HSE06 run on Tl3SbO3 (space group R3m) finished: calculated smallest direct gap = 2.244 eV
PET-OMat-S (machine-learned potential) run on Ag3Co (space group Pmm2), ε_[100] = -3%, uniaxial finished: volume = 16.1 Å³ per atom
r2SCAN run on AlBaBO3F2 (space group P-62c), ε_[0001] = -0.75%, uniaxial finished: energy relative to the unstrained cell = 0.301 meV/atom, uniaxial stress, positive in tension = -0.659 GPa
r2SCAN run on SbGaAs2 (space group P-4m2) finished: density of states within about 0.2 eV of the Fermi level = 0.427 states/eV per atom, mean Fermi velocity = 5.680 10⁵ m/s
RPBE run on L11 NiCu (space group R-3m) finished: mean Fermi velocity = 3.572 10⁵ m/s
PBE run on Mn2SbBi (space group P-6m2) finished: density of states within about 0.2 eV of the Fermi level = 0.521 states/eV per atom, mean Fermi velocity = 5.205 10⁵ m/s, spin polarisation near the Fermi level = 1.40 %, largest spin moment on one atom = 3.467 μB
PBE run on CrNi3Tl2Se4 (space group P-4m2), -0.5% uniaxial strain along [001] finished: density of states within about 0.2 eV of the Fermi level = 0.921 states/eV per atom, spin polarisation near the Fermi level = 39.61 %, largest spin moment on one atom = 2.802 μB
PBEsol run on Mg4CdZnAs4 (space group Pm) finished: lattice constant a = 6.728 Å, lattice constant b = 4.196 Å, lattice constant c = 7.294 Å, density = 4.635 g/cm³, mean distance to the nearest neighbour = 2.631 Å, β of the conventional cell = 90.45 °
PBEsol run on ordered Si0.5Ge0.5 (space group Cm) finished: formation energy = 0.01 eV per atom
PET-OMat-S (machine-learned potential) run on MnNi6O8 (space group R-3m), (0001) plane strained biaxially by +1%, remaining dimensions unchanged finished: energy relative to the unstrained cell = 2.350 meV/atom, mean in-plane stress, positive in tension = 3.659 GPa
PBEsol run on CaSi2 (space group P4132) finished: formation energy = -0.38 eV per atom [measured: CaSi2 (R-3m): formation enthalpy = -113 kJ/mol (give or take 0.017, at 298 K, from vapour pressures by Knudsen effusion)]
Stillinger-Weber (force field) run on ordered Cd0.2Zn0.8Se (space group I-4m2) finished: volume = 23.7 Å³ per atom
PBE run on Tl2CrMnCl6 (space group P4/mmm), -3% uniaxial strain along [100], other dimensions held finished: calculated band gap = 0.00 eV
AM05 run on Na6CSe (space group P-6m2) finished: density of states within about 0.2 eV of the Fermi level = 0.217 states/eV per atom
PW91 run on Pd2FeMn (space group Pmmm) (remark: not the ground state) finished: density of states within about 0.2 eV of the Fermi level = 0.796 states/eV per atom, mean Fermi velocity = 3.655 10⁵ m/s, spin polarisation near the Fermi level = -64.30 %, largest spin moment on one atom = 3.994 μB
PBE run on SrHfO3 (space group Imma), -3% biaxial strain in the (001) plane finished: energy relative to the unstrained cell = 24.45 meV/atom, mean in-plane stress, positive in tension = -9.534 GPa
r2SCAN run on Ni4CoSi10 (space group I4/m), (001) in-plane biaxial strain of +1% finished: volume = 12.9 Å³ per atom
PBE run on AlB2-type MgB2 (space group P6/mmm) finished: density = 2.643 g/cm³, mean distance to the nearest neighbour = 2.018 Å, lattice constant a = 3.077 Å, lattice constant c = 3.520 Å, mean distance from the Mg site to its 12 nearest neighbours = 2.501 Å [measured: density = 2.633 g/cm³ (AlB2 type, powder, calculated from lattice constants, X-ray), a = 3.087, c = 3.524 Å (polycrystal)]
PBEsol run on SnHfO4 (space group Pmma), (100) in-plane biaxial strain of -4.5% finished: volume = 19.2 Å³ per atom
PBE run on NiCoSi2 (space group Pmc21), (010) in-plane biaxial strain of +3% finished: calculated band gap = 0.00 eV
PET-OMat-S+D3(BJ) (machine-learned potential) run on MgSnN2 (space group R-3m) finished: volume = 11.2 Å³ per atom
PBE+D3(BJ) run on Mo4S5Se3 (space group P3m1), -1% biaxial strain in the (0001) plane (remark: without LO-TO splitting) finished: highest zone-center phonon frequency = 464 cm⁻¹
PBEsol+D3 run on AlInNSb (space group P3m1), [11-20]–[1-100] shear strain: +1.5% finished: density of states within about 0.2 eV of the Fermi level = 0.238 states/eV per atom
WC run on ordered Sc0.5In0.5N (space group Pmn21), ε_[001] = +2.4%, uniaxial finished: mean electron effective mass = 0.33 electron masses
PET-OMAD-S+D3(BJ) (machine-learned potential) run on TiHfPbSrO6 (space group Pmmm) finished: volume = 12.6 Å³ per atom
rev-vdW-DF2 run on MoSSe (space group P3m1) finished: elastic constant C44 = 14.66 GPa
PBE run on CoFe7 (space group P2/m), (100) plane strained biaxially by +1.6%, remaining dimensions unchanged finished: density of states within about 0.2 eV of the Fermi level = 0.744 states/eV per atom, spin polarisation near the Fermi level = 19.14 %, largest spin moment on one atom = 2.506 μB, energy relative to the unstrained cell = 6.751 meV/atom, mean in-plane stress, positive in tension = 6.269 GPa
PBE run on TaTi (space group Cmmm) finished: density of states within about 0.2 eV of the Fermi level = 1.734 states/eV per atom, mean Fermi velocity = 3.606 10⁵ m/s
MACE-MPA-0 (machine-learned potential) run on Cr2Nb3N5 (space group C2/m), (100) in-plane biaxial strain of +3.6% finished: volume = 10.7 Å³ per atom
rev-vdW-DF2 run on Sn2NF (space group Pmn21), ε_[100] = -3%, uniaxial finished: lattice constant a = 3.375 Å, lattice constant b = 9.306 Å, lattice constant c = 4.724 Å, density = 6.054 g/cm³, mean distance to the nearest neighbour = 2.241 Å, shortest distance from F to its first shell of neighbours = 2.313 Å
WC run on Mg2ScSe3F (space group P-6m2) finished: calculated smallest direct gap = 1.575 eV
PBEsol run on YScAlN3 (space group C2/m) (remark: doubtful: the gap is so narrow that the bands may be inverted) finished: mean electron effective mass = 0.28 electron masses